Compound; Space group; experiment; Functional; Result
AgAlO2; Pna21; band gap = 2.83 eV; HSE06; computed energy gap 2.40 eV
trigonal K2PdC2; No. 164; -; r²SCAN+rVV10; "ρ_calc 2.97 g cm⁻³; energy relative to competing phases -6 meV per atom; atomization energy per atom 4.38 eV/atom"